Computed values

At the PET-OMat-S (machine-learned potential) level, Ca2Zn7Ga intermetallic (P-4m2, no. 115) shows a ΔH_f of -0.26 eV/atom.

In experiments on Ag2Se (P212121), the formation enthalpy is -43 kJ/mol, or -0.15 eV/atom (298 K, thermochemical tables). At the HSE06 level, Ag2Se (silver selenide) (Pnma, no. 62) (remark: doubtful: it includes the strain energy of another functional's geometry) shows a ΔH_f of -0.13 eV/atom.